{"compound": "Ba2ZrPtO6", "space_group": "Fm-3m, No. 225", "method": "GGA-PBEsol", "static k value": 20.2}
{"compound": "ZnGa2SnAs4", "space_group": "I-42m, No. 121", "method": "GGA-PBEsol", "polycrystalline shear modulus in the Voigt-Reuss-Hill approximation [GPa]": 37.20, "Young's modulus E in the Hill approximation [GPa]": 93.65, "elastic stiffness coefficient c11 [GPa]": 98.04, "elastic stiffness coefficient c12 [GPa]": 48.28, "elastic stiffness coefficient c13 [GPa]": 47.48, "elastic stiffness coefficient c33 [GPa]": 99.46}
{"compound": "Ba3Ga2O6", "space_group": "I4/mmm, No. 139", "method": "LDA", "remark": "doubtful: it includes the strain energy of another functional's geometry", "enthalpy of formation [eV/atom]": -2.70}
{"compound": "Ti4NiPd", "space_group": "P4/mmm, No. 123", "method": "PET-OMat-S (machine-learned potential)", "B0 [GPa]": 135}
{"compound": "NbPtCu4", "space_group": "F-43m, No. 216", "method": "r²SCAN", "lowest ω_opt(Γ) (< 0 if imaginary) [cm^-1]": 102.2}
{"compound": "PdNiSi", "space_group": "P4/nmm, No. 129", "method": "r²SCAN", "ρλ along the c-axis [10⁻¹⁶ Ω m²]": 29.93}
{"compound": "ordered Mg0.5Cd0.5As2", "space_group": "F222, No. 22", "method": "PET-OMAD-S (machine-learned potential)", "isotropic aggregate VS [km/s]": 1.745, "elastic-constant Debye temperature TD [K]": 201.1}
{"compound": "MgGeP2 (magnesium germanium phosphide)", "space_group": "I-42d, No. 122", "system": "+2.25% shear deformation between [100] and [001]", "method": "HSE", "theoretical minimum direct energy gap [eV]": 2.074, "strain energy Es [meV per atom]": 1.764, "σ_shear [GPa]": 1.139, "observed": "unstrained MgGeP2 (sphalerite, F-43m): band gap 2.0 eV"}
{"compound": "AgGa3As2Se2", "space_group": "P-4m2, No. 115", "system": "+2.4% (110) biaxial strain, out-of-plane dimension fixed", "method": "HSE", "theoretical band gap [eV]": 0.67}
{"compound": "TaGaF6", "space_group": "Fm-3m, No. 225", "method": "HSE", "enthalpy of formation [eV/atom]": -3.00}
{"compound": "InAuSn", "space_group": "F-43m, No. 216", "system": "at the lattice parameters of InNiSn", "method": "WC", "theoretical band gap [eV]": 0.00}
{"compound": "MnP-type tungsten phosphide", "space_group": "Pnma, No. 62", "system": "uniaxial [100] strain of +2%", "method": "GGA-PBEsol", "cell volume per atom [Å³ per atom]": 14.4, "observed": "unstrained WP (Pnma): volume 14.39 Å³/atom (diffraction)"}
{"compound": "RbLi2BN2", "space_group": "I4/mmm, No. 139", "method": "PET-OMAD-S+D3(BJ) (machine-learned potential)", "B0 [GPa]": 64}
{"compound": "Ta2Si (ditantalum silicide)", "space_group": "I4/mcm, No. 140", "system": "uniaxial [100] strain of -1.2%", "method": "r²SCAN", "lowest ω_opt(Γ) (< 0 if imaginary) [cm^-1]": 107.0}
{"compound": "cubic BaF2", "space_group": "Fm-3m", "system": "started as C2/m", "method": "optB88-vdW", "enthalpy of formation [eV/atom]": -4.29, "observed": "formation enthalpy -1207.1 kJ/mol, or -4.1703 eV/atom (298 K)"}
{"compound": "SnSi5", "space_group": "C2/m, No. 12", "method": "ωB97X", "cell volume per atom [Å³ per atom]": 21.3}
{"compound": "WO3 (tungstic oxide)", "space_group": "Pbcm, No. 57", "system": "uniaxial [100] strain of +0.75%", "method": "HSE", "d_max from O to its first coordination shell [Å]": 1.886}
{"compound": "ordered In0.75Al0.25P0.25As0.75", "space_group": "Cm, No. 8", "method": "r²SCAN+D3(BJ)-ATM", "enthalpy of formation [eV/atom]": -0.42}
{"compound": "KBaGaO3", "space_group": "C2/m, No. 12", "method": "r²SCAN", "maximum zone-centre phonon frequency ω_max of the modelled cell [cm^-1]": 730.6}
{"compound": "ordered Sc0.5Ga0.25Al0.25N", "space_group": "C2/m, No. 12", "system": "at 2 GPa", "method": "r²SCAN", "cell length a [Å]": 10.01, "lattice parameter b [Å]": 3.071, "c-axis length [Å]": 5.320, "density [g cm⁻³]": 5.007, "avg. NN distance rNN [Å]": 2.121, "shortest Ga nearest-neighbour distance [Å]": 2.138}
{"compound": "MnFe2CuN", "space_group": "P4/mmm, No. 123", "method": "r²SCAN", "density [g cm⁻³]": 7.203, "avg. NN distance rNN [Å]": 2.059, "cell length a [Å]": 3.765, "c-axis length [Å]": 3.971, "mean bond length between the Fe site and its 2 nearest neighbours [Å]": 1.883}
{"compound": "Ca6PtAg", "space_group": "Amm2, No. 38", "method": "GGA-PBEsol", "density of states N(E) averaged over approximately EF ± 0.2 eV [states/eV per atom]": 0.790, "polycrystalline shear modulus in the Voigt-Reuss-Hill approximation [GPa]": 12.66, "Young's modulus E in the Hill approximation [GPa]": 32.86, "Poisson's ratio (Voigt–Reuss–Hill average)": 0.298, "polycrystalline longitudinal elastic wave velocity vl [km/s]": 3.480, "isotropic aggregate VS [km/s]": 1.866}
{"compound": "SrTiV2O8", "space_group": "P-3m1", "system": "on the lattice of SrHfV2O8", "method": "HSE", "theoretical band gap [eV]": 3.76}
{"compound": "MgScAg2", "space_group": "Fm-3m, No. 225", "method": "r²SCAN-L", "enthalpy of formation [eV/atom]": -0.22}
{"compound": "AgBO2 (silver metaborate)", "space_group": "I-42d, No. 122", "method": "rSCAN", "remark": "doubtful: it includes the strain energy of another functional's geometry", "enthalpy of formation [eV/atom]": -1.60}
{"compound": "Hf2ZrSnSe8", "space_group": "P3m1, No. 156", "method": "rVV10", "remark": "without LO-TO splitting", "highest-frequency Γ mode without LO–TO splitting [cm^-1]": 245}
{"compound": "Cs2MoOF5", "space_group": "I4mm, No. 107", "method": "WC", "magnetic moment per atom [μB/atom]": 0.11}
{"compound": "Re3S3SeTe2", "space_group": "Cm, No. 8", "method": "HSE06+D3(BJ)", "magnetic moment per atom [μB/atom]": 0.11}
{"compound": "NaBO2 (sodium metaborate)", "space_group": "C2/c, No. 15", "method": "r²SCAN+D3(BJ)", "lowest ω_opt(Γ) (< 0 if imaginary) [cm^-1]": 55.33}
{"compound": "GaB2NAs2", "space_group": "P3m1, No. 156", "method": "B3LYP", "theoretical band gap [eV]": 1.30}
{"compound": "VNi2Al3", "space_group": "P4/mmm, No. 123", "method": "SG4", "cell volume per atom [Å³ per atom]": 12.5}
{"compound": "Cs3FI2", "space_group": "P-3m1, No. 164", "method": "rSCAN", "remark": "doubtful: it includes the strain energy of another functional's geometry", "enthalpy of formation [eV/atom]": -2.10}